* Hf2Zr2S5Se3 (space group Cm), free-standing 2D crystal, 2-layer stack: r2SCAN VBM depth below vacuum 6.2 eV
* BiSbSTe2, free-standing 2D crystal: LAK VBM depth below vacuum 5.1 eV
* (010)-oriented Ge2STe surface (space group Cm), 11.9-Å-thick slab: optB86b-vdW VBM depth below vacuum 4.9 eV
* (11-20)-oriented wurtzite CdS surface (space group P63mc), 12.6-Å-thick slab: PBE VBM depth below vacuum 6.1 eV [expt.: CdS (P63mc): ionisation energy 7.21 eV]
* 2H-SnS2 (space group P-3m1), sheet, 4 layers: LDA VBM depth below vacuum 6.8 eV [expt.: SnS2 (P-3m1): ionisation energy 6.54 eV]
* BaNCSCl (space group P21/m), (010) surface, 4.6 Å film: LAK VBM depth below vacuum 6.8 eV
* LuNbO4 (space group I41/amd), (110) surface, 5.0 Å film: PBEsol VBM depth below vacuum 7.4 eV
* Mg2Pt3O8 (space group R-3m), (0001) surface, 9.7 Å film: PBE VBM depth below vacuum 7.3 eV
* (010)-oriented ottemannite Sn2S3 surface (space group Pnma), 5.7-Å-thick slab: PBEsol VBM depth below vacuum 5.9 eV [expt.: Sn2S3 (Pnma): ionisation energy 4.66 eV (single crystal, XPS valence band edge and secondary electron cutoff)]
* K2TiF6 (space group P-3m1), (10-10) surface, 19.8 Å film: r2SCAN+D3(BJ)-ATM VBM depth below vacuum 7.8 eV
* Sn2BiSb3Te8 (space group Cm), free-standing 2D crystal, 1L: rev-vdW-DF2 VBM depth below vacuum 5.1 eV
* Sn3GeN2Br2, free-standing 2D crystal: PBE (remark: doubtful) VBM depth below vacuum 5.4 eV
* WMoSe3Te, free-standing 2D crystal: r2SCAN+rVV10 (remark: doubtful) VBM depth below vacuum 5.5 eV
* (11-20)-oriented AlN surface, 6.3-Å-thick slab: PBE VBM depth below vacuum 5.8 eV [expt.: AlN (P63mc): ionisation energy 9.5 eV (air-exposed epitaxial film, unchanged after sputter and anneal, synchrotron ARUPS)]
* ScSb2Se4Br, free-standing 2D crystal: PBEsol VBM depth below vacuum 5.2 eV
* GeAsSe, neutral Se vacancy in a sheet, 24-atom cell: r2SCAN (remark: doubtful) VBM depth below vacuum 5.9 eV
* TiTe2 (space group R3m), free-standing 2D crystal, 2-layer stack: rev-vdW-DF2 (remark: doubtful) VBM depth below vacuum 5.5 eV
* wolframite InTaO4 (space group P2/c), (010) surface, 17.4 Å film: r2SCAN VBM depth below vacuum 7.3 eV
* (010)-oriented Tl3AsSe2S surface (space group Cm), 9.6-Å-thick slab: HSE06@PBE VBM depth below vacuum 5.1 eV
* (001)-oriented α-cristobalite SiO2 surface (space group P41212), 5.2-Å-thick slab: HSEsol VBM depth below vacuum 9.0 eV [expt.: SiO2 (amorphous): ionisation energy 9.4 eV]
* marcasite FeS2 (space group Pnnm), (001) surface, 5.1 Å film: HSE06 (remark: doubtful: the k-mesh, or the interpolation on it, may be too coarse) VBM depth below vacuum 5.2 eV
* Zn2SSe (space group P63mc), (10-10) surface, 3.4 Å film: PBE VBM depth below vacuum 5.8 eV
* MoSeTe (space group Pm), sheet, 2 layers: LDA (remark: doubtful) VBM depth below vacuum 5.1 eV
* (11-20)-oriented MgZn3O4 surface (space group R3m), 8.1-Å-thick slab: LDA VBM depth below vacuum 6.1 eV